tetragonal CoBa2Ge2O7 (P-421m, #113) | HSE | V/N: 16.4 Å³/atom; vs experimental value: volume 16.32 Å³/atom (300 K, diffraction)
Hf6Ni8Be15 (Fm-3m) | r²SCAN | V/N: 11.2 Å³/atom